{"formula": "tantalum(IV) selenide", "sg": "No. 166", "case": "two-dimensional (2D) nanosheet, 1 monolayer", "xc": "vdW-DF2", "electron work function [eV]": 5.05, "observed": "TaSe2 (P63/mmc): work function = 5.5 eV (film, 4 layers, in-situ ultraviolet photoemission)"}
{"formula": "silver tetrachloroaurate", "case": "Pb substitutional on Ag in a sheet, 1/6 substitution", "xc": "DFT (PBEsol)", "electron work function [eV]": 5.75}